MgGeO3 (R3c): theory against experiment

Bulk modulus. Calculations give 206 GPa with r²SCAN. Measurements give 213 GPa (powder, X-ray diffraction in a diamond-anvil cell to 10 GPa).